Simulation summary

- BrClI2K2Mg (Immm, no. 71): DFT (LDA) highest zone-centre vibration of the computed cell 319.8 cm⁻¹, hole mass (harmonic mean over directions) 1.084 m_e
- CuHg2BSe2S2 (Pmn21): DFT-PBEsol shear modulus (Hill average) 26.41 GPa, Young's modulus (Hill average) 70.64 GPa, Poisson's ratio (Hill average) 0.337, longitudinal speed of sound in a polycrystal 3.895 km/s, transverse speed of sound in a polycrystal 1.929 km/s
- hexagonal WC (P-6m2): DFT-HSE06 lowest optical phonon at the zone centre (negative if imaginary) 593.3 cm⁻¹
- ordered Ga0.2Al0.8As (R3m, no. 160): DFT-r2SCAN hole mass (harmonic mean over directions) 0.235 m_e
- K2Li2S4Th (C2/m, no. 12): DFT-r2SCAN volume 24 Å³ per atom
- AgInLa4S8 (F-43m, no. 216): DFT-HSE06 volume 29 Å³ per atom
- L21 AlNi2Ta, -0.5% biaxial strain in the (001) plane: DFT-PBEsol density of states within about 0.2 eV of the Fermi level 0.580 states/eV per atom, mean Fermi velocity 3.606 10⁵ m/s, energy relative to the unstrained cell 0.240 meV/atom, mean in-plane stress, positive in tension -0.674 GPa
- aluminum chloride (R-3, no. 148), at 6 GPa: r2SCAN+D3(BJ) (remark: without LO-TO splitting) highest zone-center phonon frequency 471 cm⁻¹
- titanium monosulfide (P63/mmc, no. 194): DFT-r2SCAN lattice constant a 3.267 Å, lattice constant c 6.417 Å, density 4.476 g/cm³, mean distance to the nearest neighbour 2.476 Å, mean distance from Ti to its 6 nearest neighbours 2.476 Å [lab value: a = 3.305, c = 6.36 Å, density 4.57 g/cm³ (x-ray)]
- PtRh (Pmmn, no. 59): r2SCAN+SOC volume 15 Å³ per atom
- cubic lithium sulfide: DFT-r2SCAN volume 15 Å³ per atom [lab value: volume 15.62 Å³/atom (diffraction)]
- N3TaW2 (P31m, no. 157): PET-OMAD-S (machine-learned potential) (remark: without LO-TO splitting) highest zone-center phonon frequency 726 cm⁻¹
- CdGe2O4Zn (Pm, no. 6): SCAN+rVV10 (remark: doubtful) hole mass (harmonic mean over directions) 1.046 m_e
- Al3As4In5Sb4 (R3m, no. 160): PET-OMat-S (machine-learned potential) formation energy -0.2 eV per atom
- ordered Mg0.2Cd0.8S (I-4, no. 82): DFT-PBEsol volume 24 Å³ per atom
- BaMg4GeSi2 (P4/mmm): optB88-vdW volume 24 Å³ per atom